Simulation summary

- HgSeTeZn [P-4m2, #115], Cd-on-Zn substitution (Cd(Zn)) (next to 4 Te), 1 of 8 replaced: HSE energy of substitution 0.15 eV
- PdNi4, (100) film, about 7 Å thick ({211} on the underlying cubic axes): GGA-PBEsol net spin moment 0.60 μB/atom
- AlGa2 [P4/mmm, #123], neutral Al interstitial (Al(i)), periodic cell with 54 atoms: HISS density of states within about 0.4 eV of the Fermi energy 0.318 states/eV per atom
- 1T-PtSe2 [P-3m1], Sc substituting for Pt, 1 in 9: rVV10 density of states within about 0.4 eV of the Fermi energy 0.272 states/eV per atom
- GeNa2Se3 [P21/c, #14], Br-on-Se substitution (Br(Se)) (site 2 of 3), 1 of 24 replaced: GGA-PBEsol net spin magnetic moment per cell 1 Bohr magnetons, maximum local spin moment 0.195 Bohr magnetons
- Hf3Se8Sn [P2/m, #10], 2D form, 1 ML: HSE06+D3 computed minimum direct band gap 1.094 eV
- FePTa [Pnma, #62]: optB86b-vdW computed band-gap energy 0.00 eV
- AuHf4Rh [P4/mmm, #123]: r2SCAN+SOC density of states within about 0.4 eV of the Fermi energy 0.551 states/eV per atom
- HfTe [P-6m2]: r2SCAN-L density of states within about 0.4 eV of the Fermi energy 0.203 states/eV per atom
- Mo5Se9Te [Cm, #8]: rev-vdW-DF2 computed band-gap energy 0.81 eV; vs experiment: MoSe1.8Te0.2 (alloy, P63/mmc): optical gap = 1.49 eV (1 layer, photoluminescence peak)
- Au4Co4Hf3Ti5 [Cm, #8]: vdW-DF (remark: doubtful: it includes the strain energy of another functional's geometry) E_f -0.33 eV per atom
- RaBe2P2 [I4/mmm], (100) surface, 5.6 Å film: PET-MAD-S 1.6 (machine-learned potential) surface energy γ 0.86 J/m^2
- Ba3CuIn [C2/m, #12]: GGA-PBEsol E_f -0.14 eV per atom
- FeGa2Mn [P4/mmm, #123], neutral Fe-on-Mn antisite defect (Fe(Mn)), periodic cell with 32 atoms: r²SCAN density of states within about 0.4 eV of the Fermi energy 0.478 states/eV per atom, spin polarization near EF -17.78 %, net spin magnetic moment per cell 45.37 Bohr magnetons, maximum local spin moment 3.414 Bohr magnetons
- Ag8Cu [P-3m1], neutral Cu interstitial, 36-atom cell: WC density of states within about 0.4 eV of the Fermi energy 0.274 states/eV per atom
- InGa2AlAs4 [Pm], neutral In-on-Ga antisite (site 1 of 2), 32-atom cell, from the pure elements: GGA-PBEsol defect formation enthalpy ΔHf 0.29 eV